First-principles data

crystal & symmetry & case & method & remark & result & expt. \\
\hline
Ag7Zn3 & C2/m & - & r²SCAN & - & D_calc 9.686 g/cm3; average nearest-neighbor distance 2.761 Å; lattice parameter a 9.554 Å; unit cell dimension b 2.883 Å; length of lattice vector c 12.02 Å; β (conventional cell) 100.0 degrees & - \\
C₈H₂₀AsLiO₄ & C2/c & at a pressure of 3 GPa & r2SCAN+D3(BJ) & - & lattice parameter a 12.01 Å; unit cell dimension b 7.471 Å; length of lattice vector c 11.33 Å; D_calc 1.716 g/cm3; average nearest-neighbor distance 1.199 Å; minimum first-shell distance around C 1.085 Å & - \\
TaIrCo₄ & F4̄3m & - & HSE06 & doubtful: it includes the strain energy of another functional's geometry & E_f -0.2 eV atom⁻¹ & - \\
MgZn₄Se₄Te & Imm2 & -3.6% biaxial strain in (001), no Poisson relaxation & PBEsol & - & strain energy E_s 27.96 meV atom⁻¹; average of the two in-plane principal stresses (tension taken as positive) -5.397 GPa & - \\
Pb₂Sn₂S₃Te & Pmm2 & uniaxial strain ε = -2.4% along [100] & r²SCAN & - & atomic volume 28 Å³/atom & - \\
Sc₅Al & P6̄2m & - & r²SCAN & - & E_f -0.1 eV atom⁻¹ & - \\
Pd₄CuIn₅ & P3m1 & - & PBEsol & - & calculated bandgap energy 0.0 eV & - \\
Ag₆Cu & R3̄ & - & EAM (force field) & - & c44 29.02 GPa; Poisson's ratio (Voigt–Reuss–Hill average) 0.364; polycrystalline longitudinal sound velocity 3.934 km s⁻¹; v_t (polycrystal) 1.817 km s⁻¹; Debye temperature (elastic) 239.4 K & - \\
Pt2Mo-type VNi₂ & - & +2.4% (001) biaxial strain & PBEsol & - & atomic volume 11 Å³/atom & unstrained VNi2 (Immm): volume = 11.57 Å³/atom (diffraction) \\
orthorhombic GeSe & - & uniaxial strain ε = -1.5% along [010] & r2SCAN+rVV10 & - & atomic volume 24 Å³/atom & unstrained GeSe (Pnma): volume = 22.57 Å³/atom (diffraction) \\
CoNiW₂P₄ & P3̄m1 & at a pressure of 3 GPa & PBEsol+DMFT & - & largest screened d-shell local moment in the paramagnetic phase 0.060 μ_B; largest instantaneous d-shell magnetic moment 1.303 μ_B; quasi-particle mass in units of the bare band mass 1.113 & - \\
Hf₂CrPt & P4/mmm & - & HSE06 & - & wavenumber of the lowest-lying optical phonon at the Brillouin zone centre (negative if imaginary) 97.72 cm-1 & - \\
SnCo₂SeS₂ & C2/m & - & vdW-DF2 & - & average DOS within approximately ±0.4 eV of the Fermi level 0.641 states/eV per atom & - \\
Ni₅Ag₃In₄ & P3m1 & - & MACE-MPA-0 (machine-learned potential) & - & E_f 0.0 eV atom⁻¹ & - \\
C11b Cr₂Al & - & uniaxial strain ε = +2% along [100] & HSE12 & - & calculated bandgap energy 0.0 eV & - \\
Ti5Ni3Pd3Al & Imm2 & at 12 GPa & PET-OMat-S (machine-learned potential) & - & atomic volume 13 Å³/atom & - \\
Cs4CdZnGe2 & C2/m & +1.5% biaxial strain in the (001) plane & HSE06 & - & calculated bandgap energy 0.8 eV & - \\
SmHO₂ & P2₁/m & - & TASK & - & magnetic moment 1.2 μB/atom & - \\
Mn₂Hg₂SeTe₃ & P3m1 & - & PBEsol & - & atomic volume 31 Å³/atom & - \\
MnAu₄CuGa₂ & P4/mmm & - & PET-OMat-S (machine-learned potential) & not the ground state & compression modulus 109 GPa & - \\
Mn₂Fe₃Al₃ & Pmmm & - & r²SCAN & - & calculated bandgap energy 0.0 eV & - \\
Ba₂Ag₂Zn₄GaPb & C2 & uniaxial strain ε = -1.6% along [010] & r²SCAN & - & longest center-to-vertex distance in the Ga coordination polyhedron 2.627 Å; mean strain normal to the load axis 0.575 % & - \\
L12 TiIr3 & Pm-3m & - & HISS & - & average DOS within approximately ±0.2 eV of the Fermi level 0.410 states/eV per atom; mean Fermi speed 6.207 10⁵ m/s & - \\
chalcopyrite CuAlSe₂ & - & -1.5% (100) biaxial strain & HSE06 & - & calculated bandgap energy 2.4 eV & unstrained CuAlSe2 (chalcopyrite, I-42d): band gap = 2.67 eV (298 K) \\